Simulation summary

formula & symmetry & case & method & remark & calculated band gap [eV] & experiment \\
\hline
HfCrSi$_{2}$C$_{4}$ & P3m1 & - & DFT-HSE06 & - & 1.1 & - \\
L12 PdCu3 & Pm-3m & at 4.5 GPa & DFT-HSE06 & - & 0.0 & PdCu3 (Fm-3m) at ambient pressure: band gap = 0 eV (a metal, no gap) \\
w-indium mononitride & - & uniaxial strain ε = +3% along [1-100] & DFT-HSE06 & - & 0.6 & unstrained InN (wurtzite, P63mc): band gap = 0.7 eV (298 K, approximate) \\
La$_{2}$SeO$_{5}$ & Aem2 & under 8 GPa pressure & v2-sregTM & - & 3.1 & - \\
Tl$_{2}$AlH$_{5}$ & P4/mmm & - & SCAN & - & 1.0 & - \\
B$_{2}$PAs & P-4m2 & under 4 GPa pressure & AM05 & - & 0.9 & - \\
bismuth tellurium chloride (BiTeCl) & P6$_{3}$mc & - & rev-vdW-DF2 & - & 1.1 & band gap = 0.77 eV (an absorption edge that doping may raise slightly, at 5 K, by infrared transmission, on thin flakes) \\
Ag$_{2}$CuGeS$_{4}$ & I-4 & - & HSE12s & - & 0.0 & - \\
Au$_{2}$AsPO$_{8}$ & C2 & - & AM05 & doubtful: it relaxed to a cell whose proportions differ from the given one's by over 8% & 1.6 & - \\
SrIrIn2 & Cmcm & - & DFT-HSE06 & - & 0.0 & - \\
PdCuAl2 & P4/mmm & on the lattice of PdCuZn2 & DFT-PBEsol & - & 0.0 & - \\
In$_{2}$Ga$_{3}$N$_{3}$As$_{2}$ & R3m & - & N12-SX & - & 0.0 & - \\